DFT (LDA) gives Ca2SnO4 (calcium tin oxide) (Pbam) a volume of 12.6 Å³/atom. As measured, it has a volume of 13.02 Å³/atom (diffraction). PET-MAD-S 1.6 (machine-learned potential) predicts that intermetallic In6Al (C2/m) has a volume of 24.8 Å³/atom. rigid-ion Morse (force field) gives Ba2SrSn3O9 (barium strontium tin oxide) (P-3m1) a volume of 13.9 Å³/atom. MACE-MPA-0 (machine-learned potential) predicts that Fe3NiAsP (Pmn21) has a volume of 11.8 Å³/atom.